Q: What does HSE06@PBE give for the Ga2AlP3 (11-20) surface (space group P3m1, trigonal) (7.7 Å thick)?
A: The ionization potential is 5.95 eV.

Q: What does DFT-r2SCAN give for the Fe2Co (010) surface (space group Fmmm, orthorhombic) (9.9 Å thick)?
A: The magnetic moment is 2.43 μB/atom.

Task: estimate the DFT (LDA) result for the (010) surface of Hf3ZrN4 (space group C2/m) (6.4 Å film).
Answer: calculated band gap 0.00 eV

Task: estimate the DFT-PBEsol result for a Mg substitutional on In (site 4 of 6) in In3As2Sb (space group P1, triclinic) (1 in every 12 substituted).
Answer: substitution energy -0.05 eV

Task: estimate the HSEsol result for the PbSnSeTe (11-20) surface (space group R3m, rhombohedral) (8.8 Å thick).
Answer: calculated smallest direct gap 1.209 eV

Q: What does DFT (LDA) give for GaAlAsBi (space group R3m)?
A: The volume is 26.4 Å³/atom.

Task: estimate the DFT-r2SCAN result for a neutral C vacancy (next to 1 Nb, 2 Ta and 3 Ti) in Ti2NbTa2C5 (space group C2/m) (30-atom cell).
Answer: density of states within about 0.4 eV of the Fermi level 0.297 states/eV per atom

Task: estimate the PET-OMAD-S (machine-learned potential) result for Ga2Al3P3As2 (space group Cm, monoclinic).
Answer: bulk modulus 75 GPa

Q: What does HSE06@PBE give for a freestanding sheet of InOBr (space group Pmmn, orthorhombic) (1 ML)?
A: The ionization potential is 7.98 eV.

Q: What does revPBE give for AgBiSeS (space group P2/m, monoclinic) (remark: doubtful: it includes the strain energy of another functional's geometry)?
A: The energy of mixing from AgBiSe2 and AgBiS2 in the R-3m structure is 7.336 meV/atom.

Task: estimate the PBE+D3(BJ) result for TaSnSe4 (space group P2/m, monoclinic).
Answer: mean spacing of the layers 5.914 Å

Q: What does DFT-PBE give for In6PAs3Sb2 (space group P3m1, trigonal)?
A: The elastic constant C33 is 78.26 GPa and the elastic constant C44 is 30.33 GPa.

Q: What does DFT-r2SCAN give for the PtAuSn8 (010) surface (space group C222, orthorhombic) (5.9 Å thick) (remark: doubtful)?
A: The density of states within about 0.2 eV of the Fermi level is 0.185 states/eV per atom.

Q: What does PBE0@PBE give for a freestanding sheet of In3Se2S (space group Cm, monoclinic) (1 ML) (remark: doubtful)?
A: The ionization potential is 6.95 eV.

Task: estimate the DFT (LDA) result for the WC-type NbN (11-20) surface (space group P-6m2, hexagonal) (5.8 Å thick).
Answer: work function 4.25 eV
Experimentally, NbN (phase not stated) has a work function of 3.92 eV.

Task: estimate the HSE06@PBE result for a freestanding sheet of WMoS4 (space group Pm, monoclinic) (1 ML).
Answer: calculated band gap 2.35 eV
Experiment gives WMoS4 (alloy, P63/mmc) an optical gap of 1.87 eV (1 layer, reflectance contrast at room temperature).

Task: estimate the DFT-PBE result for the (001) surface of MnTe2 (space group Pa-3) (6.4 Å film).
Answer: density of states within about 0.2 eV of the Fermi level 0.833 states/eV per atom, spin polarisation near the Fermi level -4.94 % and largest spin moment on one atom 3.641 μB

Task: estimate the PET-MAD-S 1.6 (machine-learned potential) result for a Ge substitutional on Al in ZnAl2O4 spinel (1 in every 8 substituted).
Answer: substitution energy 5.59 eV

Task: estimate the DFT-PBEsol result for Zn substituting for Fe in BaFe2S4 (space group P63) (1 in 8) (remark: doubtful).
Answer: lattice constant a 5.982 Å, lattice constant c 11.04 Å and change in volume per atom 0.794 %

Task: estimate the DFT-PBEsol result for the (100) surface of HfCoNiSi2 (space group I-4m2) (3.7 Å film).
Answer: mean distance to the nearest neighbour 2.242 Å, distance between the film's outermost nuclei 2.995 Å and shortest distance between two atoms 2.191 Å

Task: estimate the DFT-PBEsol result for the rutile SnO2 (001) surface (8.0 Å thick).
Answer: surface energy 2.07 J/m2

Q: What does LAK give for neutral H at an interstitial site in NiAg2Al3 (space group P4/mmm, tetragonal) (24-atom supercell, elemental reference states) (remark: doubtful: it includes the strain energy of another functional's geometry)?
A: The formation energy is 1.31 eV.

Task: estimate the DFT-PBE result for the CoNiAs2 (11-20) surface (space group P-3m1, trigonal) (7.2 Å thick).
Answer: mean distance to the nearest neighbour 2.323 Å, distance between the film's outermost nuclei 5.733 Å and shortest distance between two atoms 2.251 Å

Task: estimate the DFT-PBEsol result for GeSiO4 (space group I-4, tetragonal) (biaxially strained by -2% in the (001) plane).
Answer: calculated widest gap near the Fermi level 4.732 eV and calculated gap between filled and empty levels 4.732 eV